[r²SCAN+rVV10] huanzalaite (MgWO₄): calculated smallest valence-to-conduction band separation at the same k-point = 3.88 eV; vs expt.: band gap = 4.06 eV (wolframite, monoclinic)